Calculated properties

Formula; Space group; System; Method; Result; measured
rhombohedral CuFe2TaO6; R3, no. 146; -; DFT-r2SCAN; V/N 10.7 Å³/atom; -
Li7CuO3(O2)4; Cm; -; DFT-PBE; formation energy -1.08 eV per atom; -
triclinic V4Os2BeSi; P1, no. 1; -; DFT-r2SCAN; "density 10.31 g cm⁻³; atomisation energy per atom 5.87 eV per atom; electronic DOS g(E_F) 0.49 per eV per atom"; -
orthorhombic EuCO3; Pmmn, no. 59; -; r2SCAN+U, with Eu²⁺ and U = 5 eV; "r2SCAN+U energy of the lowest unoccupied 4f state 12.5 eV; r2SCAN+U energy of the highest occupied 4f state 1.7 eV"; -
EuHfO3; Imma; -; r2SCAN+rVV10; "density 9.36 g cm⁻³; ΔE vs. competing phases 7 meV/atom; atomisation energy per atom 7.20 eV per atom"; -
phenacite-type Li2WO4; -; -; the Bethe-Salpeter equation (on r2SCAN's bands); "BSE binding energy of the lowest singlet exciton 3.182 eV; energy of the first non-dark singlet exciton relative to the lowest singlet 243 meV; ΔE_ST 316.9 meV"; -
monoclinic AgMnFeO4; P2/m, no. 10; -; r2SCAN+U; magnetic moment per atom 0.00 Bohr magnetons per atom; -
tetragonal Mg3Pd4Pt2Cu3; P-4m2, no. 115; ISPIN = 1; DFT-r2SCAN; formation energy -0.50 eV per atom; -
cubic NaTl2CeF6; Fm-3m, no. 225; -; r2SCAN+U; calculated minimum direct band gap 0.84 eV; -
InTe-II; -; -; DFT-r2SCAN; V/N 30.2 Å³/atom; volume = 29.22 Å³/atom (diffraction)
CrOsO4; Pnc2; -; DFT-r2SCAN; V/N 10.2 Å³/atom; -
orthorhombic K3CoO2(O2); Pmma, no. 51; -; r2SCAN+U; calculated VBM–CBM gap 0.00 eV; -